First-principles data

| formula | space group | method | result | measured |
|---|---|---|---|---|
| Cr₂CdS₄ thiospinel | - | r²SCAN | volume per atom 19.4 Å³/atom | volume = 19.05 Å³/atom (diffraction) |
| NbTiSr₂O₆ | #123 | LDA | compression modulus 203 GPa | - |